DFT results

Compound & Symmetry & Case & Method & Calculated lowest direct band-gap energy E$_{dir}$ [eV] & experiment \\
\hline
wurtzite AlSb (11$\bar{2}$0) & - & 13.1 Å thin film & DFT-r2SCAN & 1.429 & bulk AlSb (phase not stated): smallest direct gap 2.3 eV (298 K, at zone centre) \\
scheelite-type SrMoO$_{4}$ & - & - & DFT-PBE & 3.717 & - \\
orthorhombic SnF$_{2}$ (001) & - & 16.3 Å thin film & GLLB-SC & 5.928 & - \\
rutile MgF$_{2}$ (001) & P4$_{2}$/mnm, No. 136 & 7.6 Å thin film & HSE06+D3(BJ) & 7.983 & bulk MgF2 (P42/mnm): band gap 12.4 eV (reflectance) \\